Computed values

Crystal; Symmetry; System; Method; Remark; Result; expt.
Cs₂PbSnCl₆; P4/m, tetragonal; [110] axis strained uniaxially by -2%; DFT (PBEsol); -; electron effective mass 0.23 electron masses; -
K2AgCoF6; Fm-3m; -; MACE-MPA-0 (machine-learned potential); -; bulk modulus 35 GPa; -
scheelite-type silver(I) perrhenate; -; -; SevenNet-l3i5 (machine-learned potential); -; volume 15 Å³ per atom; volume 14.18 Å³/atom (297 K, diffraction)
magnesium metasilicate (MgSiO₃); Imm2, orthorhombic; -; rigid-ion Morse (force field); -; volume 9 Å³ per atom; MgSiO3 (Pbca): volume 10.41 Å³/atom (diffraction)
calcite-type indium(III) borate; -; -; optB88-vdW; doubtful: it includes the strain energy of another functional's geometry; formation energy -2.3 eV per atom; -
RuCoNi2B4; Pm; -; DFT (PBE); -; volume 8 Å³ per atom; -
Ba₃ZrTi₂O₉; Cmmm, orthorhombic; +1.6% [100] uniaxial strain, lateral dimensions fixed; DFT (PBE); -; computed smallest direct gap 2.108 eV; -
SnSi₃CGe₃; Cm, monoclinic; under biaxial strain of -1.5% in the (001) plane; DFT (PBE); doubtful: the gap is so narrow that the bands may be inverted; hole mass (harmonic mean over directions) 0.170 m_e; -